compound & symmetry & system & theory & calculated band gap [eV] & observed \\
\hline
CdZnSSe & Pmm2 & (001) in-plane biaxial strain of +2.4% & PBE0 & 2.67 & Cd0.5Zn0.5S0.5Se0.5 (wurtzite, P63mc): band gap 2.45 eV (film, 300 K, optical transmission) \\
Pb₂CdSe₂Te & Cm & - & HSE06 & 0.77 & - \\
intermetallic TiCu₅ & Cmmm & - & HISS & 0.00 & - \\
YHBrI & P63mc & +1% uniaxial strain along [0001] & HSE06+D3 & 4.09 & - \\